Computed values

| crystal | symmetry | system | experiment | method | remark | result |
|---|---|---|---|---|---|---|
| GaS2 | P-1 | Si substituting for Ga, 1 in 12 | - | optPBE-vdW | - | theoretical largest spacing between adjacent energy levels near the Fermi level 0.792 eV; theoretical E_LUMO − E_HOMO 0.000 eV |
| MnC2O6 | R-3 | sheet, 4 layers | - | r²SCAN | doubtful | harmonic mean of the directional hole effective masses 1.342 mₑ |
| Hf-Co-Al compound HfCoAl | P-62m | (10-10) facet, 17.7 Å slab | - | LDA | doubtful: it includes the strain energy of another functional's geometry | surface formation energy 2.66 J/m^2 |
| YbCoO3 | Pnma | - | volume = 10.06 Å³/atom (diffraction) | GGA-PBEsol | - | V/N 9.7 Å³/atom |
| P1 Pd1 S1(001) surface | P213 | 11.6 Å slab | - | GGA-PBEsol | - | surface formation energy 0.52 J/m^2 |
| O2 Rb1 Sb1 | C2/c | - | - | HSE12s+SOC | - | theoretical band gap Eg 3.30 eV |
| Ti-Ni-Bi compound Ti4NiBi2 | I4/mcm | (100) facet, 10.5 Å slab | - | HSE06 | doubtful: it includes the strain energy of another functional's geometry | surface formation energy 1.35 J/m^2 |
| Zr-Mo-Al compound ZrMoAl6 | P4/mmm | neutral vacancy on the Mo sublattice (VMo), 32-atom cell, chemical potentials of the pure elements | - | GGA-PBEsol | - | formation energy E_f 1.42 eV |
| Hf-Mo-Ga compound HfMo2Ga2 | - | (100) film, thickness ≈ 10 Å, indices referred to the ordered cell, In substituted for the outermost Ga | - | GGA-PBEsol | - | density of states within about 0.2 eV of the Fermi energy 0.782 states/eV per atom |
| lanthanum rhodium phosphide (LaRh2P2) | P3221 | neutral Rh-on-P antisite (RhP), 30-atom cell, chemical potentials of the pure elements | - | r²SCAN+SOC | doubtful: it includes the strain energy of another functional's geometry | formation energy E_f 2.20 eV |
| fluorite-type AuGa2(111) surface | - | 7.0 Å slab | - | r²SCAN+rVV10 | doubtful: it includes the strain energy of another functional's geometry | surface formation energy 0.91 J/m^2 |
| Hf-Pt compound HfPt2 | - | (101) film, ~13 Å slab cut parallel to {301} of the tetragonal parent structure, with Cu occupying the outermost Pt sites | - | optB88-vdW | - | density of states within about 0.2 eV of the Fermi energy 0.459 states/eV per atom |
| cesium lithium cadmium oxide (CsLiCdO2) | C2/m | neutral H interstitial (H(i)), 30-site supercell | - | mTASK | doubtful | M_tot per cell 1 μB |
| titanium nitride (Ti3N) | R-3c | neutral Ti interstitial (Ti(i)), 32-atom simulation cell, Ti-rich chemical potentials | - | GGA-PBEsol | - | formation energy E_f 3.94 eV |
| tantalum tungsten molybdenum phosphide (TaWMoP3) | R3 | Hf-on-W substitution (HfW), on 1 of 4 sublattice sites | - | PBEsol+DMFT | - | largest lasting magnetic moment of any d shell in the paramagnetic regime 0.091 μB; max. d-shell μ_inst 1.739 μB |
| Mg-Y-Au-Zn compound MgY4AuZn2 | R-3m | - | - | WC | - | density of states within about 0.4 eV of the Fermi energy 0.859 states/eV per atom |